Calculated properties

Q: What does r2SCAN+rVV10 give for AgTeSe3 [#12]?
A: The states at the Fermi level per eV per atom of its element (Ag 4d) is 0.029, the states at the Fermi level per eV per atom of its element (Te 5s) is 0.001, the states at the Fermi level per eV per atom of its element (Te 5p) is 0.036 and the states at the Fermi level per eV per atom of its element (Se 4p) is 0.079.

Q: What does r2SCAN+rVV10 give for the bismuth copper telluride BiCuTe2 [#62]?
A: The electrons per atom (filled shells, Bi 6s) is 1.9, the band centre from the valence band top (filled shells, Bi 6s) is -11.28 eV, the electrons per atom (filled shells, Bi 6p) is 2.7, the electrons per atom (filled shells, Cu 3d) is 9.8, the band centre from the valence band top (filled shells, Cu 3d) is -2.47 eV and the electrons per atom (filled shells, Te 5s) is 1.8.

Q: What does r²SCAN give for the Y-Pd-Pt compound Y4PdPt5 [#12]?
A: The electrons per atom (filled shells, Y 4d) is 1.9, the band centre from the Fermi level (filled shells, Y 4d) is -2.91 eV, the electrons per atom (filled shells, Pd 4d) is 9.3, the band centre from the Fermi level (filled shells, Pd 4d) is -2.90 eV, the electrons per atom (filled shells, Pt 5d) is 9.0 and the band centre from the Fermi level (filled shells, Pt 5d) is -3.31 eV.

Q: What does r²SCAN give for the La-Ni compound La5Ni4 [#12]?
A: The interband ε2 (3 eV) is 13 and the interband ε2 (5 eV) is 5.6.

Task: estimate the r²SCAN result for V3WMo8 [Immm].
Answer: states at Fermi level with spin-orbit coupling 0.53 per eV per atom

Task: estimate the r2SCAN shifted to the HSE06 gap result for the rubidium barium palladium fluoride RbBaPdF6 [#74].
Answer: refractive index at 589 nm (along a) 1.90, refractive index at 589 nm (along b) 1.58 and refractive index at 589 nm (along c) 1.59

Task: estimate the r2SCAN+rVV10 result for FrFeS2 [C2/c].
Answer: energy above hull 0.0 meV/atom, density 4.76 g/cm³ and formation energy with spin-orbit coupling -1.062 eV/atom

Task: estimate the r²SCAN result for Sc3As2S [#71].
Answer: bulk modulus 95 GPa

Q: What does r²SCAN give for the vanadium chromium gallium nitride V2Cr4Ga3N3 [#15]?
A: The magnetic moment is 0.00 μB per atom.

Task: estimate the r²SCAN result for the Zr-Pt-Al compound Zr2PtAl2 [#127].
Answer: interband ε2 (0.5 eV) 20, interband ε2 (0.75 eV) 20, interband ε2 (1 eV) 23, interband ε2 (1.25 eV) 27, interband ε2 (1.5 eV) 29 and interband ε2 (2 eV) 23

Q: What does r²SCAN give for the Mn-Rh-Ir compound MnRhIr6 [#123]?
A: The states at Fermi level with spin-orbit coupling is 0.93 per eV per atom and the cohesive energy with spin-orbit coupling is 5.98 eV/atom.

Q: What does r2SCAN+rVV10 give for the thallium uranium titanium sulfide Tl3U3TiS8 [#166]?
A: The theoretical band gap is 0.00 eV.

Q: What does r²SCAN give for the Pd-Zn-Al compound Pd2Zn3Al [#15]?
A: The theoretical band gap is 0.00 eV.

Task: estimate the r²SCAN result for Sc2SiSb [#63].
Answer: plasma frequency 2.52 eV, rms Fermi velocity 4.17 ×10⁵ m/s, resistivity times mean free path 33.0 ×10⁻¹⁶ Ω m², lowest plasma frequency 1.65 eV, highest plasma frequency 3.44 eV and resistivity times mean free path along best axis 17.2 ×10⁻¹⁶ Ω m²

Task: estimate the r2SCAN+rVV10 shifted to the HSE06 gap result for the rubidium lithium cadmium sulfide RbLiCdS2 [#119].
Answer: refractive index at long wavelengths 2.08, electronic permittivity 4.31, refractive index at 589 nm 2.16, birefringence at long wavelengths 0.029, birefringence at 589 nm 0.031 and Abbe number 15

Task: estimate the HSE result for monoclinic GeAs [C2/m].
Answer: theoretical band gap 0.95 eV
In the lab, it shows a band gap of 0.8 eV (monoclinic layered, single crystal, 77 K, scanning tunnelling spectroscopy).

Task: estimate the r2SCAN+rVV10 result for C7H14BrNO [P-1].
Answer: electrons per atom (filled shells, N 2p) 3.3, band centre from the valence band top (filled shells, N 2p) -7.23 eV, electrons per atom (filled shells, Br 4p) 5.7 and band centre from the valence band top (filled shells, Br 4p) -0.22 eV

Q: What does r²SCAN give for CeYS2F2 [#99]?
A: The site moments (Ce) is 0.95 μB.

Task: estimate the r2SCAN+rVV10 result for C5H5CuN3O6 [#15].
Answer: electrons per atom (filled shells, N 2p) 2.8, band centre from the valence band top (filled shells, N 2p) -6.12 eV, electrons per atom (filled shells, H 1s) 0.5 and band centre from the valence band top (filled shells, H 1s) -6.79 eV

Q: What does r²SCAN give for the zirconium indium antimonide Zr5InSb2 [#140]?
A: The reflectance (450 nm) is 39 %, the reflectance (550 nm) is 46 %, the reflectance (633 nm) is 50 % and the reflectance (650 nm) is 51 %.

Task: estimate the r2SCAN+rVV10 result for C18H14N4O2S [#2].
Answer: distance to the next valence band 0.13 eV

Task: estimate the r2SCAN shifted to the HSE06 gap result for the thallium calcium plutonium oxide Tl2Ca2PuO6 [#12].
Answer: refractive index at long wavelengths 2.14, electronic permittivity 4.58, refractive index at 589 nm 2.23, birefringence at long wavelengths 0.112, birefringence at 589 nm 0.130 and onset of direct absorption at 1 per μm 3.10 eV

Task: estimate the r²SCAN result for the yttrium zirconium fluoride YZr2F11 [#72].
Answer: hole mass (along a) 7.5 m_e, hole mass (along b) 9.9 m_e and hole mass (along c) 12 m_e

Q: What does r²SCAN give for alpha-MoB2 [P6/mmm]?
A: The mean Bader charge (Mo) is 1.04 e and the mean Bader charge (B) is -0.52 e.